Calculated properties

When kotoite-type Cd3(BO3)2 (carriers: electrons) is calculated with a thermal average over PBEsol's bands (fitted to HSE06's), the HSE06 conductivity effective mass of electrons is 0.391 m_e.
We ran r2SCAN meta-GGA on Co2IrB (Pnma) and found that its net spin moment is 0.89 μB/atom.
In experiments on NdInO3 (Pnma), the optical gap is 4.13 eV (powder, diffuse reflectance). When orthorhombic perovskite NdInO3 is calculated with HSE06 hybrid DFT (remark: 4f levels left out), the calculated minimum vertical gap between the valence and conduction bands is 4.24 eV.
We ran r2SCAN meta-GGA on Rb2BeH4 (011) (Pnma) and found that its γ_surf is 0.31 J/m².
When Zn8FeGa3O9N3 (P1) is calculated with r2SCAN meta-GGA, the shear modulus G is 52 GPa and the modulus of elasticity in tension is 140 GPa.
When Cu16ZnGa15Se16S15I (P1) (non-spin-polarized) is calculated with r2SCANh, the V/N is 20.4 A^3/atom.
When CuInF6 (R-3) is calculated with HSE06+D3, the V/N is 12.5 A^3/atom.
When TaMo2O6 (P42/mnm) is calculated with r2SCAN meta-GGA, the incompressibility is 233 GPa.